First-principles data

Crystal; Space group; Case; Theory; Remark; Result; experimental value
Sr16LaSc7W8O48; P-1; -; r2SCAN+U; -; formation energy -3.16 eV per atom; -
La2NiSn4; Amm2; (111) facet, ISPIN = 1; DFT-r2SCAN; -; surface energy 0.93 J/m²; -
Bi4Sb2Se9; P-3m1; -; r2SCAN+rVV10; -; bulk modulus 35 GPa; -
LaSbO; P21/m; -; DFT-r2SCAN; -; bulk modulus 66 GPa; -
La2GeS; I41/amd; (101) surface; DFT-r2SCAN; -; work function 2.83 eV; -
ZrGe2O6; C2/c; ion: Cu, by: interstitial, directions: 1; a search for hops corrected in HSE06 (with a learned potential, which alone relaxed some or all structures); here with no correction for the supercell's size; migration barrier for interstitial Cu along the easiest path, by HSE06 0.473 eV; -
Zr4NbC4; I4/m; -; DFT-PBEsol; -; magnetic moment 0.00 μB per atom; -
LaOTeSe2; P4/nmm; neutral Te vacancy, Te-rich; r2SCAN+rVV10; -; formation energy 1.23 eV; -
Hf5Au3; P4/mmm; -; DFT-r2SCAN; -; volume 20.1 Å³ per atom; -
Pd4Zn; R-3m; (01-12) surface; DFT-r2SCAN; -; work function 4.88 eV; -
LiAg14In; I4/mmm; -; DFT-r2SCAN; -; "density 9.75 g/cm³; energy above competing phases 11 meV/atom; cohesive energy 2.80 eV/atom; states at Fermi level 0.24 per eV per atom"; -
ZrTa3N6; Pmc21; (011) facet; DFT-r2SCAN; -; surface energy 2.05 J/m²; -
ordered Ga0.5Al0.5Sb0.5As0.5; R3m; -; r2SCAN+rVV10; -; bulk modulus 63 GPa; -
CuHg2AlTe4; I-42m; -; r2SCAN+rVV10; -; formation energy -0.27 eV per atom; -
CaNi2Si; P63/mmc; -; r2SCAN+rVV10; -; formation energy -0.53 eV per atom; -
ordered Cd0.5Zn0.5SiP2; I-4; Ni interstitial; the study of a defect (r2SCAN, against HSE06's band edges); -; "defect's formation energy in mid-gap, under the growth that favours it 1.48 eV; interstitial's formation energy in mid-gap, from its element 0.88 eV"; -
Cu3VS4; I-42m; -; DFT-r2SCAN; -; volume 17.7 Å³ per atom; Cu3VS4 (P-43m): volume = 19.59 Å³/atom (diffraction)
SrCa2V2O8; R-3; -; r2SCAN+U; -; magnetic moment 0.00 μB per atom; -
Sc3Sb2Te; I4/mmm; -; DFT-r2SCAN; -; volume 25.5 Å³ per atom; -
Na3Mg2SbO6; C2/m; -; DFT-HSE06; -; formation energy -2.08 eV per atom; -
Ni2Mo3O8; P63mc; -; DFT-HSE06; -; volume 10.8 Å³ per atom; -
Ba16RhZr3Ti12O48; R3m; -; DFT-r2SCAN; -; "density 6.09 g/cm³; energy above competing phases 3 meV/atom; cohesive energy 6.44 eV/atom"; -
Ba2NbN3; C2/c; -; the study of doping limits (r2SCAN+rVV10, against HSE06's band edges); -; "n-type doping limit below the conduction-band bottom -0.57 eV; p-type doping limit above the valence-band top 0.68 eV; higher doping limit 0.68 eV"; -
YNb15B16; Cmm2; -; DFT-r2SCAN; -; magnetic moment 0.00 μB per atom; -